RhSeSO8 (Cm), at 4 GPa
functional: rev-vdW-DF2
V/N: 12 Å³/atom

hexagonal TiVIr$_{6}$ (No. 187), at 20 GPa
functional: HSEsol
V/N: 13 Å³/atom

triclinic TiTeSe$_{4}$O$_{12}$ (No. 2)
functional: MACE-MPA-0 (machine-learned potential)
V/N: 16 Å³/atom

cubic SmMn$_{4}$Cu$_{3}$O$_{12}$ (No. 204)
functional: PBE+U
V/N: 10 Å³/atom

Sr3NiN3 (Cmcm)
functional: DFT-PBEsol
V/N: 17 Å³/atom

hexagonal Cd2 N4 Nb1 W1 (P-6m2), under 7.5 GPa
functional: DFT (r2SCAN)
V/N: 11 Å³/atom

orthorhombic TiNiAl$_{4}$ (No. 24)
functional: MEAM (force field)
V/N: 15 Å³/atom

orthorhombic CoPtGe$_{8}$ (No. 21)
functional: DFT (r2SCAN)
V/N: 17 Å³/atom

monoclinic CCl$_{3}$F$_{3}$Pb (No. 12)
functional: HSE06+D3
V/N: 26 Å³/atom

tetragonal Au$_{2}$In$_{4}$Sn (No. 107)
functional: PET-OMat-S (machine-learned potential)
V/N: 25 Å³/atom

orthorhombic InCuGeS$_{3}$ (No. 40)
functional: DFT (r2SCAN)
V/N: 20 Å³/atom

cubic Mg$_{2}$Ge
functional: rMS-RPBEl
V/N: 22 Å³/atom

europium cobalt rhodium phosphide EuCoRh4P2 (Immm, orthorhombic)
functional: PET-OMat-S (machine-learned potential)
V/N: 15 Å³/atom

hexagonal Zr$_{4}$ZnCdC$_{2}$ (No. 187)
functional: DFT (r2SCAN)
V/N: 18 Å³/atom

rhombohedral BaCdSn$_{2}$O$_{6}$ (No. 155)
functional: SevenNet-l3i5 (machine-learned potential)
V/N: 14 Å³/atom

hexagonal Zr$_{4}$RuAlC$_{2}$ (No. 187)
functional: DFT-PBEsol
V/N: 16 Å³/atom

Ni (Fm-3m)
functional: MEAM (force field)
V/N: 11 Å³/atom
observed: volume 10.94 Å³/atom (diffraction)

trigonal CsGeBiBr$_{6}$ (No. 149)
functional: DFT-PBEsol
V/N: 41 Å³/atom

wurtzite InAs, +2% uniaxial strain along [0001]
functional: hybrid DFT (HSE06)
remark: doubtful: the result may have an error that comes from the set-up or the analysis
V/N: 29 Å³/atom
observed: unstrained InAs (F-43m): volume 27.79 Å³/atom (diffraction)

In2Te3 (I41md)
functional: DFT (r2SCAN)
V/N: 42 Å³/atom
observed: In2Te3 (F-43m): volume 35.18 Å³/atom (diffraction)

GaN (P42/mnm)
functional: DFT (r2SCAN)
V/N: 12 Å³/atom
observed: GaN (P63mc): volume 11.52 Å³/atom (diffraction)

monoclinic Y2O3 (C2/m)
functional: PET-MAD-S 1.6+D3(BJ) (machine-learned potential)
V/N: 14 Å³/atom
observed: Y2O3 (Ia-3): volume 14.90 Å³/atom (295 K, diffraction)

orthorhombic Cu$_{2}$TiSe$_{2}$Te (No. 44)
functional: DFT-PBEsol
V/N: 23 Å³/atom

orthorhombic ZnGa$_{3}$ (No. 65)
functional: DFT-PBEsol
V/N: 17 Å³/atom